Simulation summary

Compound  Symmetry  System  Method  Remark  Result  experiment
TlLa2I2  R-3m  -  r2SCAN+rVV10  -  shear modulus 9 GPa; Young's modulus 23 GPa  -
(111) DyScPtCu surface  #26  -  RPA, on RPBE's structures  -  adsorption energy of H in the RPA -0.95 eV  -
Ti6Al2C  #225  spin-unpolarized  r2SCAN  -  density 4.21 g/cm³; cohesive energy 5.21 eV/atom; states at Fermi level 2.154 per eV per atom  -
Cu3Au-type Pd3Sn  -  -  r2SCAN  -  bulk modulus 167 GPa  -
CsCdP  #194  -  HSE06  -  calculated least direct gap 1.07 eV; calculated band gap with spin-orbit coupling 1.04 eV  -
Ta8Mn  #139  -  r2SCAN  -  largest atomic moment 2.91 μB; magnetisation 0.13 T; size of the spin polarisation at Fermi level 17 %; lead of parallel spins over the best other order 4 meV per magnetic atom  -
Ce3GeTe2  #12  -  r2SCAN  the magnetic order is undecided  net moment 0.2 μB per atom  -
h-BaTiO3  -  -  r2SCAN+rVV10  -  density 5.92 g/cm³; energy above competing phases 9 meV/atom; cohesive energy 6.60 eV/atom  density = 5.806 g/cm³ (hexagonal)
Cd2Sn2AsP3  C2  neutral Cd vacancy  r2SCAN+rVV10  unsure  change of the net moment by a vacancy 0.00 μB  -
Cu2CdSnTeS3  #8  -  r2SCAN+rVV10  -  calculated band gap 0.2 eV  -
Cd4TeSe3  I-42m  -  r2SCAN+rVV10  -  volume 30 Å³ per atom  -
m-GaTe  -  -  HSE06  -  calculated least direct gap 1.70 eV; calculated band gap with spin-orbit coupling 1.62 eV  band gap = 1.66 eV (monoclinic layered, photoluminescence), band gap = 1.8 eV (layered, 0 K)
(0001) Ba2InRuO6 surface  #164  -  r2SCAN  -  surface energy 1.2 J/m²  -
MgAl2SiN4  #121  -  r2SCAN+rVV10  -  bulk modulus 204 GPa  -
CoO2  #136  -  r2SCAN  -  volume 9 Å³ per atom  CoO2 (Cm): volume = 10.12 Å³/atom (diffraction)
AgCu3In4Te8  #1  -  r2SCAN  -  electronic permittivity by r2SCAN 11.41  -
hexagonal WC  #187  compare: elements  LDA  -  volume in LDA 10.13 Å³ per atom; formation energy in LDA -0.254 eV per atom  volume = 10.38 Å³/atom (300 K, diffraction), formation enthalpy = -9.67 kcal/mol (α, 298.15 K)
MgAs2  I4122  Mn on As's site  the study of a defect (r2SCAN, against HSE06's band edges)  -  defect's formation energy in mid-gap, under the growth that favours it 2.54 eV  -
Ba3In2O6  #26  -  HSE06  -  calculated least direct gap 3.20 eV  -
(001) AgCuSnTe3 surface  #11  -  RPBE  relaxed again to a volume 11% larger than its try's  adsorption energy of H by RPBE 0.248 eV  -
Ba8CdNi7F32  #1  -  r2SCAN+U  the magnetic order is undecided  net moment 0.0 μB per atom  -
Rb2InGe4As7  #8  -  r2SCAN+rVV10  -  energy of formation -0.3 eV per atom  -
WMo3Se8  #187  P incorporated on the Se sublattice (P_Se)  the study of a defect (r2SCAN+rVV10, against HSE06's band edges)  -  defect's formation energy in mid-gap, under the growth that favours it 0.65 eV  -
SrSc2O4  #63  -  r2SCAN+rVV10  -  electrons' distance to the next band at their edge 0.49 eV; holes' least distance to the next band, among the states near their edge 0.00 eV; hole mass in the lightest direction 1.75 mₑ; hole mass in the heaviest direction 10.13 mₑ; distance from the holes' edge to the other spin's 0.00 eV; holes' distance to the next band at their edge 0.07 eV  -
Ba2CuS3  #62  -  r2SCAN  the magnetic order is undecided  net moment 0.0 μB per atom  -
Mg2CdZnS4  #31  -  r2SCAN  -  density 3.27 g/cm³; energy above competing phases 18 meV/atom; cohesive energy 3.49 eV/atom  -
La3Pd4Zn4  #71  -  r2SCAN+rVV10  -  calculated band gap 0.0 eV  -
AsTe  #225  -  r2SCAN+rVV10  -  calculated band gap 0.0 eV  -
MnFeTi2O6  #1  neutral vacancy on the O sublattice (V_O)  r2SCAN  -  change of the net moment by a vacancy 0.00 μB  -
GeF2  P212121  no spin  r2SCAN  -  volume 16 Å³ per atom  GeF2 (P212121): volume = 16.73 Å³/atom (diffraction)
MnFeB2  #26  -  r2SCAN  -  bulk modulus 192 GPa  -
Ca2P2Se6  #14  -  r2SCAN  -  volume 25 Å³ per atom  volume = 24.90 Å³/atom (diffraction)